Experimentally, Mo0.5W0.5Se2 (monolayer, P63/mmc) has an optical gap of 1.65 eV (monolayer, 12 K, photoluminescence). With PBE+D3(BJ), we obtain for trigonal WMoSe4 (P-3m1, No. 164) a calculated band-gap energy of 0.76 eV.

Calculations on Ba2Li2CS (P-6m2) with r2SCAN yield a calculated band-gap energy of 0.70 eV.

Calculations on tetragonal ZrHfSiGeO8 (I-4m2, No. 119) with LAK yield a calculated band-gap energy of 5.45 eV.

Measurements on BN (P63/mmc) find a band gap of 5.95 eV (hexagonal). With LDA, we obtain for hexagonal boron nitride a calculated band-gap energy of 3.36 eV.

With LDA, we obtain for cubic HfSr2GeO6 (Fm-3m, No. 225) (lattice parameters set to Sr2HfSnO6 values) a calculated band-gap energy of 3.45 eV.

Calculations on orthorhombic Ga2B3P5 (Imm2, No. 44) with WC yield a calculated band-gap energy of 0.29 eV.

As measured, SnO2 (P42/mnm) has a band gap of 3.6 eV (bulk). Calculations on SnO2 (P213) with PBEsol yield a calculated band-gap energy of 2.18 eV.

Calculations on trigonal Ge3C (P3m1, No. 156) ((0001) plane strained biaxially by +1.6%) with LDA yield a calculated band-gap energy of 0.00 eV.

Calculations on orthorhombic AlGaAs2 (Pmn2_1, No. 31) with HSE06@PBE yield a calculated band-gap energy of 1.75 eV.

Calculations on orthorhombic HfAl2SrO6 (Imm2, No. 44) (uniaxial strain ∥ [100]: -1.5%) with PBEsol yield a calculated band-gap energy of 3.99 eV.

Experiment gives Si0.5Ge0.5 (alloy, amorphous) an optical gap of 1.43 eV (film, hydrogenated a-Si,Ge:H, about 50 at.% Ge, magnetron sputtered, Tauc plot). With HSE06, we obtain for 2H-SiGe (biaxially strained by +3% in the (0001) plane, cell otherwise fixed) a calculated band-gap energy of 0.62 eV.

Calculations on YScAlN3 (I4mm) (at 6 GPa) with PBE yield a calculated band-gap energy of 0.35 eV.

In experiments on Al0.75Ga0.25N (alloy, wurtzite, P63mc), the band gap is 5.25 eV (film, 300 K, deep-UV photoluminescence). With HSE06@PBE, we obtain for monoclinic Al3GaN4 (Cm, No. 8) (ordering with Cm symmetry, 46% of pairs unlike) a calculated band-gap energy of 4.86 eV.

With r2SCAN, we obtain for orthorhombic TiHfSiGeO8 (Imm2, No. 44) (lattice parameters set to HfSnSiGeO8 values) a calculated band-gap energy of 1.81 eV.

Calculations on trigonal AlIn2P3 (P3m1, No. 156) ((11-20) plane strained biaxially by -1%) with GW (G₀W₀@PBE) yield a calculated band-gap energy of 1.75 eV.

Calculations on cubic TlLi3Te3 (Pm-3m, No. 221) ((111) plane strained biaxially by -0.5%) with PBE yield a calculated band-gap energy of 0.00 eV.